Calculated properties

Compound; Symmetry; System; Functional; Remark; Theoretical energy band gap [eV]; experiment
rhombohedral Ca4RhAu15Pb4; R3m, No. 160; -; r2SCAN; -; 0.00; -
monoclinic PdAu2TiO6; C2/m, No. 12; -; HSE06; -; 1.83; -
monoclinic CaCd2TeO6; Pc, No. 7; -; HSE06; -; 3.00; -
monoclinic Pb2(SO3)(SO4); Pm, No. 6; -; G0W0 with spin-orbit coupling; -; 5.38; -
ZrBrCl; P-3m1; -; HSE06; -; 1.24; -
tetragonal LuBiO2Cl2; P4mm, No. 99; -; HSE06; -; 3.96; -
rhombohedral CaLu2Se4; R-3m, No. 166; -; HSE06+D3; -; 2.33; -
cubic TbNi4Ga; F-43m, No. 216; -; r2SCAN; 4f levels left out; 0.00; -
sulvanite-type Cu3TaTe4; -; -; DD-RSH-CAM with spin-orbit coupling; -; 1.71; -
rutile SnO2; P42/mnm; -; r2SCAN; -; 1.77; band gap = 3.6 eV (0 K)
wolframite-type MgMoO4; -; -; HSE06; -; 3.95; MgMoO4 (C2/m): optical gap = 4.97 eV (the energy at which the edge's Urbach tails converge, from 100 to 500 K, by optical absorption, on a single crystal)
monoclinic WMoO6; P2_1, No. 4; -; HSE06; -; 3.15; -
KLiSO4; P63; -; HSE06; -; 7.28; -
Gd7Y3Pd6; P-62m; -; r2SCAN; -; 0.00; -
cubic La2Mg3Al; P4_332, No. 212; -; r2SCAN; -; 0.00; -
HgIBr; Pmmn; -; HSE06; -; 1.88; HgIBr (alloy, Cmc21): band gap = 2.7 eV (approximate absorption edge from UV-vis diffuse reflectance)
orthorhombic LaPdGa2; Cmcm, No. 63; spin-paired calculation; r2SCAN; -; 0.00; -
orthorhombic Li3GaO3; C222_1, No. 20; -; HSE06; -; 5.42; -
RbGeCl3; P21/m; -; DD-RSH-CAM with spin-orbit coupling; -; 6.11; optical gap = 3.9 eV (powder, UV-visible absorption edge)
tetragonal BaSc4Au3Ge; P4/nmm, No. 129; -; r2SCAN; -; 0.00; -
cubic CsAuF6; F-43m, No. 216; -; DD-r2SCANH with spin-orbit coupling; -; 8.64; -
triclinic Li7Al3O8; P-1, No. 2; -; r2SCAN; -; 5.28; -
V2RhIr; Amm2; -; r2SCAN; -; 0.00; -
rhombohedral LiAgF6; R-3, No. 148; -; HSE06; -; 3.36; -
monoclinic CsMoTeO6; C2, No. 5; -; r2SCAN; -; 1.76; -
tetragonal PtSi39; I-4, No. 82; start: HSE06; GW (G0W0@HSE06); -; 0.62; -
B19 TiPt; Pmma, No. 51; -; r2SCAN+rVV10; -; 0.00; -
tetragonal MgGa2S4; I-4, No. 82; -; HSE06; -; 3.91; -
tetragonal LaFe2Si2; I4/mmm, No. 139; -; r2SCAN; -; 0.00; -
trigonal RbAl(HPO3)2; P-3m1, No. 164; -; DD-r2SCANH with spin-orbit coupling; -; 8.81; -
trigonal Ce2PON; P3m1, No. 156; -; r2SCAN; -; 0.77; -
rhombohedral Rb3Cu3Sb2; R-3m, No. 166; -; HSE06; -; 1.88; -